First-principles data

tetragonal CHN (pressurized to 1 GPa) was studied in PBEsol+D3 (remark: doubtful), where its hole mass (harmonic mean over directions) equals 2.681 m_e. C6H4BBrO2 (C2/c) was studied in TASK (remark: doubtful), where its hole mass (harmonic mean over directions) equals 3.319 m_e. YSc2Ga3N6 (Cm) was studied in DFT-LDA, where its hole mass (harmonic mean over directions) equals 0.682 m_e. Within DFT-LDA, NaScW2O8 (P-3m1) (remark: doubtful) is found to have a hole mass (harmonic mean over directions) of 4.176 m_e. Within rVV10, C6H3F3 (C2/c) (pressurized to 2 GPa) (remark: doubtful) is found to have a hole mass (harmonic mean over directions) of 3.194 m_e. Within TASK, ordered CsI1.5Br0.5 (C2/m) (remark: doubtful) is found to have a hole mass (harmonic mean over directions) of 2.321 m_e. Within rVV10, GeI4Mn (C2/m) (remark: doubtful) is found to have a hole mass (harmonic mean over directions) of 0.699 m_e. Within r2SCAN+D3(BJ), GaSCl (Amm2) is found to have a hole mass (harmonic mean over directions) of 1.637 m_e. Ag2TeCl6 (R3) (R3 order with 33% unlike pairs) was studied in r2SCAN+D3(BJ), where its hole mass (harmonic mean over directions) equals 1.253 m_e. Within HSE06 hybrid DFT, ordered CsInAs0.75P0.25 (P1) (remark: doubtful) is found to have a hole mass (harmonic mean over directions) of 1.310 m_e. S3Zr (Cmcm) (uniaxially strained by +1.5% along [001]) was studied in GFN1-xTB (tight binding) (remark: doubtful: it relaxed to a cell whose proportions differ from the given one's by over 8%), where its hole mass (harmonic mean over directions) equals 2.005 m_e, its energy relative to the unstrained cell equals 1.194 meV/atom and its uniaxial stress, positive in tension equals 1.325 GPa. Measurements on unstrained S3Zr (P21/m) find a hole mass of 0.49 m_e (along a, nano-ARPES). Within r2SCAN meta-GGA, Ag2GaGeO6Y (C2) (pressurized to 1.5 GPa) is found to have a hole mass (harmonic mean over directions) of 1.783 m_e.